Ni3Fe2Mn (P4/mmm, No. 123), -1% biaxial strain parallel to (001) by MEAM (force field) -> atomic volume 11.4 A^3/atom
In6NP2As3 (P3m1, No. 156) by PET-OMat-S (machine-learned potential) -> atomic volume 26.2 A^3/atom
MgCdZn2O4 (Amm2), +1% uniaxial strain along [100] by MACE-MPA-0 (machine-learned potential) -> atomic volume 14.1 A^3/atom
ordered Cd0.5Zn0.5O (P-4m2, No. 115), -0.75% [100] uniaxial strain by LDA -> atomic volume 13.4 A^3/atom
B2 AlIr (Pm-3m, No. 221), -3% [111] uniaxial strain by LDA -> atomic volume 13.0 A^3/atom
Ni2CoSi6 (Immm, No. 71), +1.5% biaxial strain parallel to (001) by GFN1-xTB (tight binding) -> atomic volume 14.6 A^3/atom
ordered Ge0.5Si2.5N4 (F-43m, No. 216) by GGA-PBEsol -> atomic volume 8.5 A^3/atom
ordered Ge0.25Si0.75 (P3m1, No. 156) by Tersoff (force field) -> atomic volume 20.6 A^3/atom
Sc2YN3 (P-3m1, No. 164), +2% [0001] uniaxial strain by PW91 -> atomic volume 12.7 A^3/atom
rock-salt CaS (Fm-3m) by GGA-PBE -> atomic volume 23.4 A^3/atom [experiment: volume 23.03 Å³/atom (diffraction)]
rhombohedral Bi (R-3m, No. 166) by PET-OMat-S (machine-learned potential) -> atomic volume 36.7 A^3/atom [experiment: volume 35.07 Å³/atom (78 K, diffraction)]
ordered GaTe0.5Se0.5 (P-6m2, No. 187), under an applied pressure of 3 GPa by PET-MAD-S 1.6+D3(BJ) (machine-learned potential) -> atomic volume 25.0 A^3/atom